Simulation summary

## Aurivillius-phase strontium bismuth niobate (Cmc2₁)
r2SCAN results
cell volume per atom: 13.9 Å3/atom
expt.: volume 13.53 Å³/atom (diffraction)